Calculated properties

[PBEsol] Ag5CuIn2 (space group Pmm2, orthorhombic): volume = 17.1 Å3/atom
[PBEsol] InSc2AlN4 (space group P-4m2, tetragonal), under biaxial strain of +1.5% in the (001) plane: conduction-band effective mass = 0.30 m₀
[r2SCAN] La2NiO4 (space group Fmmm, orthorhombic): volume = 13.4 Å3/atom [experiment: La2NiO4 (Cmce): volume = 13.47 Å³/atom (diffraction)]
[MACE-MPA-0 (machine-learned potential)] Al3PAsSb (space group P3m1, trigonal): compression modulus = 72 GPa